| formula | space group | case | theory | remark | result | lab value |
|---|---|---|---|---|---|---|
| MgRh3B | Pm-3m | - | PBEsol | - | formation energy -0.38 eV/atom | - |
| BaGd2O3 | P-3m1 | - | MACE-MPA-0 (machine-learned potential) | not the ground state | formation energy -2.84 eV/atom | - |
| MoZrCrRu | P4mm | - | OFR2 | - | density of states within about 0.2 eV of the Fermi energy 0.488 states/eV per atom; mean Fermi velocity ⟨v_F⟩ 3.336 10⁵ m/s | - |
| ErInCu4 | F-43m, cubic | - | PBEsol | - | density of states within about 0.2 eV of the Fermi energy 1.292 states/eV per atom; spin polarisation of the electronic states near the Fermi level -77.56 %; largest local spin magnetic moment μ_spin 2.584 μ_B | - |
| HfNi2Si2 | Fmmm, orthorhombic | - | r2SCAN | - | density of states within about 0.4 eV of the Fermi energy 0.529 states/eV per atom | - |
| MgCd2S3 | P-3m1, trigonal | under biaxial strain of -1% in the (0001) plane | PBEsol | - | volume 18.8 Å^3/atom | - |
| BaAgZn2Ga | Imm2, orthorhombic | at a pressure of 3 GPa | r2SCAN+SOC | - | volume 21.5 Å^3/atom | - |
| anatase (titanium dioxide) | - | +1.5% axial strain in the [100] direction | GFN1-xTB (tight binding) | - | volume 10.2 Å^3/atom | unstrained TiO2 (I41/amd): volume = 11.36 Å³/atom (diffraction) |